DFT results

Formula  Space group  System  expt.  Theory  Remark  Result
KMg3Ga8  P3m1  -  -  r²SCAN  -  formation energy -0.03 eV per atom
hexagonal Ge3 Nb3 V2  No. 193  -  -  r²SCAN  the magnetic order is undecided  magnetic moment 0.05 μB per atom
cubic Ga1 N1 Sc3  No. 221  -  -  GGA-PBEsol  -  volume 16.3 Å³ per atom
InGaO2  R-3m  -  -  r²SCAN+rVV10  -  formation energy -1.70 eV per atom
MoAl2  Fddd  -  -  r²SCAN  -  formation energy -0.21 eV per atom
trigonal Hf1 N3 Ti2  No. 164  -  -  r²SCAN  -  surface energy of the lowest termination of the easiest face 1.51 J/m²; work function of the lowest termination of the easiest face 2.45 eV
hexagonal Ti2 Zr1  No. 191  interstitial O (Oᵢ)  -  r²SCAN  in a cell of 12 atoms  binding energy of one added O atom 6.31 eV; volume that one added O atom takes up 1.3 Å³
Mg5CdS6  C2/m  -  -  a hybrid's calculation of manganese's light (HSE06 ΔSCF on r²SCAN+U's structure, scaled to measurement)  -  energy of Mn²⁺'s emission 1.858 eV
cubic B1 N1  No. 216  -  density = 3.47 g/cm³ (zinc blende (c-B1 N1)), cohesive energy = 6.5 eV per atom (cubic, corrected for zero-point energy)  r²SCAN  -  density 3.50 g/cm³; energy above competing phases 73 meV/atom; cohesive energy 6.77 eV/atom
ungemachite (K₃Na₈Fe(NO₃)₂(SO₄)₆·6H₂O)  -  -  -  r²SCAN+U+rVV10  the magnetic order is undecided  largest atomic moment 4.05 μB; magnetisation 0.07 T; lead of parallel spins over the best other order 0.0 meV per magnetic atom
tetragonal Ba15 Cu32 O32 Pb1(101) surface  No. 119  -  -  r²SCAN  -  surface energy 0.80 J/m²
orthorhombic Cu6 Th5(101) surface  No. 65  -  -  r²SCAN  -  surface energy 1.28 J/m²